First-principles data

Compound, Symmetry, Functional, Result, lab value
tetragonal Ca2Cu3Ga4Al, "P-4m2, #115", r²SCAN, ρλ figure of merit along the worst transport axis 17.9 ×10⁻¹⁶ Ω m², -
monoclinic C15H12ClN5O, "P21, #4", HSE, computed minimum vertical gap between the valence and conduction bands 3.89 eV; computed electronic band gap Eg with SOC included 3.81 eV, -
tetragonal SrZnPF, "P4/nmm, #129", r²SCAN, volume per atom 18.1 A^3/atom, volume 18.31 Å³/atom (diffraction)
orthorhombic TiPtIn2, "Cmcm, #63", r²SCAN, Ti spin moment magnitude (with SOC) 0.60 Bohr magnetons, -